compound; space group; system; method; result; expt.
Ga4Se3S; P3m1; -; r2SCAN+D4; magnetization M 0.00 Bohr magnetons per atom; -
Be2OsSi; #216; -; a sum over the Fermi surface (r2SCAN on HSE06's structure, without spin-orbit coupling); "average plasma frequency 6.75 eV; minimum plasma frequency over all directions 6.75 eV; maximum plasma frequency over all directions 6.75 eV; rms electron velocity at the Fermi level 6.90 10⁵ m/s; product of bulk resistivity and electron mean free path 8.0 10⁻¹⁶ Ω m²; ρ_0λ along the optimal transport axis 8.0 10⁻¹⁶ Ω m²"; -
PtHfSe2S2; R-3m; -; DFT-HSE06; calculated lowest direct bandgap 1.80 eV; -
Al2Li; #141; -; DFT-r2SCAN; calculated band gap 0.00 eV; -
anatase (O2Ti); -; -; DFT-r2SCAN; static dielectric constant ε_0 47.0; static permittivity 31 (anatase, average over directions)
stannite Cu2MnSe4Sn; -; -; DFT-r2SCAN; "largest principal effective mass of holes 1.10 m_0; splitting between the top two valence bands at the VBM 0.05 eV; minimum CB to CB+1 separation ΔE_min around the CBM 1.22 eV; smallest separation ΔE_min to the next band for near-edge hole states 0.01 eV; absolute CBM offset between spin channels 0.00 eV; energy separation between the VBM and the opposite-spin valence band edge 0.00 eV"; -
Bi6BrNi; #12; no spin; r2SCAN+rVV10; "ρ 9.26 g/cm^3; cohesive energy per atom 2.80 eV atom⁻¹; total DOS at the Fermi energy 0.254 per eV per atom"; -
alpha-N3Rb; #140; -; r2SCAN+rVV10; "maximum zone-center phonon frequency without the nonanalytic correction 2104 1/cm; differential Raman cross-section per unit volume of the most intense peak between 120 and 400 cm⁻¹ 394.5 10⁻⁹ per cm and steradian; Raman efficiency summed over all non-longitudinal modes between 120 and 400 cm⁻¹ 773.1 10⁻⁹ per cm and steradian; Raman area ratio A_peak/A_total (strongest peak within 120–400 cm⁻¹ over full spectrum) 39 %"; highest zone-centre phonon 2008 cm⁻¹ (infrared)
Cu2La; #191; -; r2SCAN+rVV10; magnetization M 0.00 Bohr magnetons per atom; -
full-Heusler Pd2ScSn; -; -; DFT-PBEsol; "ω_ln 7.3 meV; clean-limit London penetration depth 59 nm; coherence length ξ of the defect-free superconductor 171 nm; superconducting gap variation over the Fermi surface 79 %; product λ⟨ω²⟩ of EPC constant and mean square phonon frequency 70 meV²"; -
RbAuS; Cmcm; -; r2SCAN+rVV10; E_f -0.85 eV atom⁻¹; -
AlNaO4Si; #82; -; DFT-PBEsol; magnetization M 0.00 Bohr magnetons per atom; -
K2NiF4-type Ba2O4Pb; -; -; DFT-r2SCAN; bulk modulus 97 GPa; -
AuBaSb; #187; -; DFT-PBEsol; magnetization M 0.00 Bohr magnetons per atom; -
Be2HSi3Th3; #189; -; DFT-PBEsol; "phonon-limited resistivity along the most conductive direction at 300 K 56.23 uOhm cm; ratio of the largest to the smallest principal resistivity 1.82; phonon-limited electrical resistivity at 77 K from the Ziman formula 7.71 uOhm cm; temperature coefficient of resistivity (TCR) due to electron-phonon scattering at 300 K 0.399 % per K; Drude scattering time τ at 300 K 14.1 fs; plasma frequency (PBEsol) 2.29 eV"; -
KMgSb; F-43m; -; the Wannier-Mott model (on r2SCAN's masses and permittivity); "exciton Bohr radius (Wannier-Mott model) 51.4 Å; exciton binding energy E_b (Wannier–Mott model) 0.018 eV"; -